DFT results

Formula; Space group; System; Functional; Remark; Theoretical VBM–CBM gap [eV]; lab value
Ir1 Mg4 Rh1 Sn2; P-6m2; -; LAK; -; 0.00; -
Sc2MgSe4; R3m; -; HSE; -; 1.44; Sc2MgSe4 (Fd-3m): band gap = 2.3 eV (powder, optical absorption)
Ba1 Cu1 F1 P1; P4/nmm; -; r²SCAN; -; 0.00; -
1T-HfS2; -; -; LC-ωPBE; -; 6.56; band gap = 1.99 eV (1T, CdI2-type, 300 K, optical absorption)
Al4 As5 P3 Sb4; Cm; -; r2SCAN+D3(BJ)-ATM; doubtful: the gap is so narrow that the bands may be crossed or inverted; 0.11; -
Bi4 S3 Sb2; P-3m1; -; sX-LDA; -; 0.60; -
Ru; Pm-3n; -; HSE12; -; 0.00; Ru (hexagonal, P63/mmc): band gap = 0 eV (a metal, no gap)
Ag1 Ga1 Sr2; Amm2; -; LDA (VWN); -; 0.00; -
F6 Li1 Tl1 Zr1; P312; biaxial ε∥ = -3%, (0001) plane; PBEsol0; -; 7.32; -
Ag1 Cu1 La2; Amm2; -; GGA-PBEsol; -; 0.00; -
Li1 Rh2 Zr1; P4/mmm; under +3.6% shear between [110] and [001]; DFT-LDA; -; 0.00; -
Ag1 As1 Si1; R3m; -; DD-r2SCANH; -; 1.30; -
Al2 Se1 Si1; I-42d; -; DD-RSH-CAM; -; 1.78; -
Cd2SnPbSb4; I-4; -; DFT-LDA; -; 0.00; -
Ca3 N2; P-3m1; (10-10) plane strained biaxially by +2.4%, remaining dimensions unchanged; r2SCAN+D3(BJ)-ATM; -; 2.15; unstrained Ca3 N2 (α, anti-bixbyite, Ia-3): band gap = 1.55 eV
Ni3 W4; P6/mmm; -; HSEsol+SOC; -; 0.00; -
La2 O8 Ta1 V1; I-4m2; -; r²SCAN; -; 3.89; -
Nb1 Pt1 S2 Se2; P-3m1; -; HSE06+D3(BJ); -; 0.00; -
YBS3; C2/m; +1.5% biaxial strain in the (001) plane; r²SCAN; -; 1.70; -
B2 YIr; Pm-3m; -; r²SCAN; -; 0.00; -
Ca1 In1 Ni2 Zn2; P-3m1; lattice fixed to that of CaNi2AgZn2; HSE; -; 0.00; -
Ge1 Ni1 Ti1; Pnma; -; HISS; -; 0.00; -
Cd1 Li2 Mg1; Fm-3m; -; LAK; -; 0.00; -
C3 Nb1 Si2; P63mc; -; r2SCAN+SOC; -; 0.00; -